L12-ordered Fe3Pt | HSEsol | average DOS within approximately ±0.2 eV of the Fermi level 0.677 states/eV per atom | spin polarization near the Fermi level -77.58 % | largest local spin magnetic moment μ_spin 3.290 μ_B; vs lab value: ordered moment = 2.7 μB (for Fe)
Ta6MoRh [Cmmm] | LDA (VWN) | average DOS within approximately ±0.2 eV of the Fermi level 0.677 states/eV per atom
ScCu4Al [F-43m] | r²SCAN+rVV10 | average DOS within approximately ±0.2 eV of the Fermi level 0.150 states/eV per atom
SrAuSi [Pmma] | r²SCAN (remark: doubtful) | average DOS within approximately ±0.2 eV of the Fermi level 0.310 states/eV per atom
LaAu2Zn2 [I4/mmm], +0.5% [001] uniaxial strain | r²SCAN | average DOS within approximately ±0.2 eV of the Fermi level 0.567 states/eV per atom
Sc4AuZn3 [P4/mmm] | DFT-LDA | average DOS within approximately ±0.2 eV of the Fermi level 0.774 states/eV per atom
Au3ZnAl2 [P4/mmm] | GGA-PBEsol | average DOS within approximately ±0.2 eV of the Fermi level 0.274 states/eV per atom | isotropic shear modulus μ (Hill approximation) 24.62 GPa | Young's modulus E in the Hill approximation 69.63 GPa | elastic stiffness constant C11 153.6 GPa | elastic stiffness constant C12 116.6 GPa | elastic stiffness constant C13 124.4 GPa
Nb2Sn [Cmmm] | r²SCAN+rVV10 | average DOS within approximately ±0.2 eV of the Fermi level 0.533 states/eV per atom
NbAg4 [I4/m], (001) biaxial strain, ε∥ = -3%, ε⊥ = 0 | HSE | average DOS within approximately ±0.2 eV of the Fermi level 0.601 states/eV per atom | strain energy 26.87 meV atom⁻¹ | average in-plane stress (tensile positive) -9.121 GPa
W4GaC2As [P-6m2] | LAK | average DOS within approximately ±0.2 eV of the Fermi level 0.521 states/eV per atom
LuB2C2 [I4/mcm] | OFR2 | average DOS within approximately ±0.2 eV of the Fermi level 0.163 states/eV per atom
LaYAgZn [F-43m] | GGA-PBEsol | average DOS within approximately ±0.2 eV of the Fermi level 1.067 states/eV per atom | average Fermi velocity 3.015 10⁵ m/s | isotropic shear modulus μ (Hill approximation) 23.51 GPa | Young's modulus E in the Hill approximation 62.62 GPa | elastic stiffness constant C11 81.53 GPa | elastic stiffness constant C12 52.39 GPa
TaHf2Mo3Al2 [C2] | r²SCAN+D3(BJ)-ATM | average DOS within approximately ±0.2 eV of the Fermi level 1.007 states/eV per atom
BaIr2O6 [P-31m] | MS-B86bl | average DOS within approximately ±0.2 eV of the Fermi level 0.494 states/eV per atom
WC-type MoP, -3% (11-20) biaxial strain | HSE | average DOS within approximately ±0.2 eV of the Fermi level 0.303 states/eV per atom | average Fermi velocity 7.566 10⁵ m/s | strain energy 43.95 meV atom⁻¹ | average in-plane stress (tensile positive) -16.81 GPa
Fe3Al [Fm-3m], +2.4% biaxial strain in the (111) plane | r²SCAN | average DOS within approximately ±0.2 eV of the Fermi level 0.777 states/eV per atom | average Fermi velocity 3.366 10⁵ m/s | spin polarization near the Fermi level -57.24 % | largest local spin magnetic moment μ_spin 2.701 μ_B | strain energy 10.34 meV atom⁻¹ | average in-plane stress (tensile positive) 6.332 GPa; vs lab value: unstrained Fe3Al (ordered bcc, Fm-3m): ordered moment = 2.14 μB (for Fe, Fe site with eight Fe neighbours)